{"formula": "Ga3InSe3S", "sg": "#156", "xc": "LDA", "orientationally averaged effective hole mass (harmonic average) [m0]": 0.210}
{"formula": "zirconium diselenide", "sg": "#137", "xc": "PBE", "remark": "doubtful: the result may have an error that comes from the set-up or the analysis", "m_e* [m0]": 0.20}
{"formula": "GaInCu2O4", "sg": "#164", "xc": "PBEsol", "mass per unit volume [g cm⁻³]": 6.384, "⟨d_NN⟩ [angstrom]": 1.896, "lattice parameter along the a axis [angstrom]": 3.129, "unit-cell edge length c [angstrom]": 11.52, "mean Ga-site bond distance (CN = 6) [angstrom]": 2.043}
{"formula": "spinel silicon nitride", "case": "+2.4% (001) biaxial strain", "xc": "GFN1-xTB (tight binding)", "m_e* [m0]": 0.93, "expt.": "Si3N4 (amorphous): electron mass 0.5 m_e (film, approximate value)"}
{"formula": "calomel (mercury(I) chloride)", "xc": "r²SCAN+D3(BJ)", "m_e* [m0]": 0.59}
{"formula": "alpha-zirconium monosilicide", "sg": "#62", "case": "-0.8% (001) biaxial strain", "xc": "PBEsol", "cell volume per atom [Å3/atom]": 17.1, "expt.": "unstrained ZrSi (Pnma): volume 17.41 Å³/atom (diffraction)"}
{"formula": "GaMnTe2I", "sg": "#10", "xc": "PBEsol", "remark": "doubtful: it relaxed to a cell whose proportions differ from the given one's by over 8%", "largest atomic spin magnetic moment [Bohr magnetons]": 3.940}
{"formula": "GdH3O3", "sg": "#176", "case": "+1% (0001) biaxial strain", "xc": "MACE-MPA-0 (machine-learned potential)", "cell volume per atom [Å3/atom]": 9.3, "expt.": "unstrained GdH3O3 (P63/m): volume 9.00 Å³/atom (diffraction)"}
{"formula": "HfSi3C3Sn", "sg": "#8", "xc": "PBEsol", "D(E) averaged from about 0.2 eV below to about 0.2 eV above E_F [states/eV per atom]": 0.262}
{"formula": "ScGaAl2N4", "sg": "P3m1", "case": "+0.75% biaxial strain in the (0001) plane", "xc": "PET-MAD-S 1.6 (machine-learned potential)", "strain-induced change in total energy [meV atom⁻¹]": 1.478, "mean in-plane normal stress in the tension-positive convention [GPa]": 2.685}
{"formula": "CuBaF4", "sg": "#36", "case": "+3% (001) biaxial strain", "xc": "PBE", "maximum first-shell bond length around copper [angstrom]": 2.214, "perpendicular strain ε_⊥ along the (001) normal [%]": -3.453}
{"formula": "β-quartz germania", "sg": "#180", "xc": "HSE06@PBE", "calculated E_gap [eV]": 4.83, "expt.": "GeO2 (rutile, P42/mnm): band gap 4.68 eV"}